Simulation summary

According to r²SCAN+D3(BJ), YIrAgAl5 [C2/m] (-1% [010] uniaxial strain) has a density of states within about 0.4 eV of the Fermi level of 0.308 states/eV per atom, an energy relative to the unstrained cell of 0.695 meV/atom and a uniaxial stress, positive in tension of -1.375 GPa.
At the GFN1-xTB (tight binding) level, Pb5SSe4 [C2/m] (+2% biaxial strain in the (001) plane) shows a volume of 25.8 Å³ per atom.
At the r2SCAN level, TlSe-type InGaSe2 [I4/mcm] (+1.2% biaxial strain in the (001) plane) shows a lattice constant a of 8.218 Å, a lattice constant c of 6.302 Å, a density of 5.345 g/cm³, a mean distance to the nearest neighbour of 2.613 Å, a shortest distance from Ga to its first shell of neighbours of 2.433 Å and a longest distance from Ga to its first shell of neighbours of 2.433 Å. In experiments on unstrained InGaSe2 (I4/mcm), a = 8.051, c = 6.317 Å (X-ray diffraction).
According to HISS, La2Co4MgZn [Amm2] (remark: doubtful: it relaxed to a cell whose proportions differ from the given one's by over 8%) has a density of states within about 0.2 eV of the Fermi level of 0.496 states/eV per atom, a spin polarisation near the Fermi level of -5.00 % and a largest spin moment on one atom of 2.018 μB.
At the r2SCAN level, Na2HgSnS2Te2 [Fmm2] (+0.5% [001] uniaxial strain) shows an energy relative to the unstrained cell of 0.052 meV/atom and a uniaxial stress, positive in tension of 0.102 GPa.
At the r2SCAN level, InAl11O17 [P6_3/mmc] shows a calculated smallest direct gap of 4.110 eV.
According to r²SCAN-L, AgBiSiSe4 [I-4] has a formation energy of -0.31 eV per atom.
At the PBEsol level, Ba2Ag2HfSe4S [Cm] shows a density of 6.725 g/cm³, a mean distance to the nearest neighbour of 2.720 Å, a lattice constant a of 13.22 Å, a lattice constant b of 4.047 Å, a lattice constant c of 10.74 Å and a β of the conventional cell of 119.1 °.
According to Tersoff (force field), Ge7Si [P-4m2] (-1.6% biaxial strain in the (001) plane) has an energy relative to the unstrained cell of 5.635 meV/atom and a mean in-plane stress, positive in tension of -2.580 GPa.
According to BEEF-vdW, MnAu14Sn [P4/mmm] (remark: doubtful: it includes the strain energy of another functional's geometry) has a formation energy of 0.01 eV per atom.
At the optB88-vdW level, 4H-ZnS [P6_3mc] shows a hole mass (harmonic mean over directions) of 0.398 m_e. Measurements on ZnS (phase not stated) find a hole mass of 0.59 m_e.
At the PBEsol level, MnOsSi2 [P2_1] (at p = 6 GPa) shows a net magnetic moment of 0.19 μB per atom.